Computed values

trigonal Bi2GaIn in P3m1 | optB88-vdW | enthalpy of formation: 0.04 eV/atom
Y2CoIr2Pd in C2/m | r2SCAN (remark: not the ground state) | atomic volume: 17.5 Å³/atom
tetragonal Ni2RuAlC in P4/mmm | optB86b-vdW | density of states N(E) averaged over approximately E_F ± 0.2 eV: 0.499 states/eV per atom
orthorhombic copper indium diselenide (CuInSe2) in Ima2, C2-type ordering | PBEsol | atomic volume: 24.0 Å³/atom [measured: CuInSe2 (I-42d): volume = 24.26 Å³/atom (diffraction)]